Q: What does r2SCAN give for LiMnHfSe4 (Imma)?
A: The calculated density is 5.68 g/cm³, the signed distance to the hull of all other phases (positive above) is 33 meV atom⁻¹ and the cohesive energy (E_coh) is 4.27 eV/atom.

Task: estimate the r2SCAN result for Ti3Rh2Cd3 (P4/mmm).
Answer: formation energy from the elements -0.43 eV/atom

Q: What does HSE06 give for RaCu2GeS4 (P3121)?
A: The formation energy from the elements is -0.93 eV/atom.

Task: estimate the r2SCAN result for a (11-3)-oriented surface of Cu13Ge2 (C2/m).
Answer: work function 4.84 eV

Q: What does r²SCAN+rVV10 give for L21 Au2ZrIn?
A: The calculated density is 13.02 g/cm³, the signed distance to the hull of all other phases (positive above) is 15 meV atom⁻¹, the cohesive energy (E_coh) is 4.59 eV/atom and the N(EF) is 0.30 per eV per atom.

Q: What does r²SCAN+rVV10 give for a (100)-oriented surface of K2TiO3 (Cmcm)?
A: The E_surf is 0.67 J/m^2.

Q: What does r²SCAN+rVV10 give for a (103)-oriented surface of FeCd3In8Sn4As16 (I-4m2)?
A: The E_surf is 0.78 J/m^2.

Q: What does r2SCAN give for Sc5Pt3 (P63/mcm)?
A: The mean E_vac for a set of vacancies is 0.88 eV.

Q: What does HSE06 give for triclinic BiTaO4?
A: The calculated minimum direct energy gap is 4.17 eV.
In the lab, BiTaO4 (P-1) shows a band gap of 3.06 eV (powder, UV-vis diffuse reflectance).

Q: What does HSE06 give for AgMn4O8 (Cm)?
A: The net spin moment is 0.08 Bohr magnetons per atom.

Q: What does QSGW give for HfSe2S (P21/m)?
A: The minimum direct band gap (QSGW) is 1.46 eV.

Q: What does HSE06 give for Ra4HfO6 (R-3c)?
A: The calculated energy gap is 3.72 eV.